Computed values

According to MACE-MPA-0 (machine-learned potential), WZrC2 (#156) (remark: without LO-TO splitting) has a maximum zone-center phonon frequency (no LO-TO splitting) of 673 cm^-1.
At the GFN1-xTB (tight binding) level, fluorite-type RuO2 (at 3 GPa) shows an enthalpy difference with respect to the rutile structure of 342.6 meV/atom.
According to r2SCAN meta-GGA, Ba2SnZrO6 (#123) has an average volume per atom of 14.5 A^3/atom.
At the DFT (PBEsol) level, ordered Zr0.5Ti0.5N (#123) shows a ΔEf of -1.94 eV per atom.
According to DFT (PBE), Er6Co2Ga (#71) has a ΔEf of -0.31 eV per atom.
At the r2SCAN meta-GGA level, CdMnSb2 (#129) shows a theoretical electronic band gap of 0.00 eV.
According to DFT (PBEsol), Re3Mn3In2C2 (P4mm) (+1% biaxial strain in the (110) plane) (remark: not the ground state) has a theoretical electronic band gap of 0.00 eV.
According to PET-OMat-S (machine-learned potential), PbZrO3 (#38) (+1.5% uniaxial strain along [010]) has an energy difference ΔE with respect to the unstrained lattice of 1.824 meV/atom and a uniaxial stress (+ tensile, − compressive) of 2.551 GPa.
According to MACE-MPA-0 (machine-learned potential), β-MnO2 has an average volume per atom of 9.8 A^3/atom. In experiments on it, the volume is 9.25 Å³/atom (diffraction).
At the mBJ level, LaYO3 (#156) (+1.5% biaxial strain in the (10-10) plane) shows a theoretical electronic band gap of 4.91 eV.
According to DFT-LDA, stannite Cu2ZnSnSe4 has a softest optical mode frequency at q = 0 (negative if unstable) of 52.93 cm^-1.
At the DFT-LDA level, wurtzite ZnO (#186) shows an average volume per atom of 11.4 A^3/atom. In experiments on it, the volume is 11.90 Å³/atom (298 K, diffraction).